Calculations on K$_3$CrF$_6$ (space group P2$_1$/c, no. 14) with r²SCAN+U yield a calculated smallest direct gap of 4.26 eV.

With hybrid DFT (HSE06), we obtain for IrSbS (space group Pca21) a calculated smallest direct gap of 2.34 eV.

With DFT (r2SCAN), we obtain for Sr$_2$LaTa$_3$O$_{11}$ (space group Immm, no. 71) a calculated smallest direct gap of 3.69 eV.

Calculations on Ra(N3)2 (space group C2/m) with DFT (r2SCAN) yield a calculated smallest direct gap of 3.83 eV.

With r²SCAN+rVV10, we obtain for Rb$_2$PaF$_7$ (space group C2/c, no. 15) a calculated smallest direct gap of 4.69 eV.

Calculations on K2HAsO4 (space group P21) with hybrid DFT (HSE06) yield a calculated smallest direct gap of 5.75 eV.

Calculations on Nowotny–Juza LiCdAs with r²SCANh yield a calculated smallest direct gap of 0.88 eV and a ρ$_{calc}$ of 5.24 g cm⁻³.

Calculations on Sr$_5$CaSn$_3$ (space group Imm2, no. 44) with hybrid DFT (HSE06) yield a calculated smallest direct gap of 0.92 eV.

Calculations on CoFeVO$_4$ (space group Imma, no. 74) with r²SCAN+U yield a calculated smallest direct gap of 0.93 eV.

Calculations on BiB$_2$O$_4$Br (space group P-1, no. 2) with hybrid DFT (HSE06) yield a calculated smallest direct gap of 4.49 eV.

With r²SCANh, we obtain for CaZrO2 (space group P63/mmc) a calculated smallest direct gap of 1.57 eV, a ρ$_{calc}$ of 5.42 g cm⁻³ and an energy relative to competing phases of 110 meV/atom.

With HSEsol, we obtain for Tl$_3$TaS$_4$ (space group I-43m, no. 217) a calculated smallest direct gap of 3.19 eV, a calculated electronic band gap E$_g$ with SOC included of 2.59 eV, a ρ$_{calc}$ of 6.89 g cm⁻³ and an energy relative to competing phases of -24 meV/atom. Experimentally, it has an optical gap of 2.6 eV (optical transmittance edge) and a band gap of 2.6 eV.

Calculations on Cs$_3$Ge$_5$H (space group P6$_3$/mmc, no. 194) with r²SCAN+rVV10 yield a calculated smallest direct gap of 1.63 eV.

With hybrid DFT (HSE06), we obtain for RbY$_2$AsS$_2$ (space group P-3m1, no. 164) a calculated smallest direct gap of 2.35 eV.

With HSE06+D3, we obtain for PbMg$_2$I$_6$ (space group P-31m, no. 162) a calculated smallest direct gap of 3.53 eV, a ρ$_{calc}$ of 5.28 g cm⁻³ and an energy relative to competing phases of 54 meV/atom.

With hybrid DFT (HSE06), we obtain for BaCd2Sb2 (space group P-3m1) a calculated smallest direct gap of 0.55 eV.

With r²SCAN+rVV10, we obtain for BeScSiO4(OH) (space group P21/c) a calculated smallest direct gap of 5.21 eV.

With hybrid DFT (HSE06), we obtain for CdB$_6$O$_{10}$ (space group C2, no. 5) a calculated smallest direct gap of 5.78 eV, a ρ$_{calc}$ of 3.09 g cm⁻³ and an energy relative to competing phases of 68 meV/atom.

With r²SCAN+rVV10, we obtain for CuAlSiTe$_4$ (space group I-4, no. 82) a calculated smallest direct gap of 1.55 eV.

With HSEsol, we obtain for LiTaN2 (space group R-3m) a calculated smallest direct gap of 2.96 eV, a calculated electronic band gap E$_g$ with SOC included of 2.06 eV, a ρ$_{calc}$ of 8.81 g cm⁻³ and an energy relative to competing phases of 47 meV/atom.

With hybrid DFT (HSE06), we obtain for ordered Zr$_{0.5}$Ti$_{0.5}$O$_2$ (space group I4$_1$/a, no. 88) a calculated smallest direct gap of 5.02 eV. In the lab, Zr0.5Ti0.5O2 (alloy, Pbcn) shows a band gap of 3.65 eV (diffuse reflectance at room temperature).

Calculations on Cs$_2$ReCl$_6$ (space group Fm-3m, no. 225) with hybrid DFT (HSE06) yield a calculated smallest direct gap of 3.09 eV.

Calculations on BaZnSiO$_4$ (space group P6$_3$, no. 173) with r²SCANh yield a calculated smallest direct gap of 5.23 eV, a ρ$_{calc}$ of 4.72 g cm⁻³ and an energy relative to competing phases of 9 meV/atom.

With hybrid DFT (HSE06), we obtain for Hg3AsSe4Br (space group P63mc) a calculated smallest direct gap of 2.19 eV.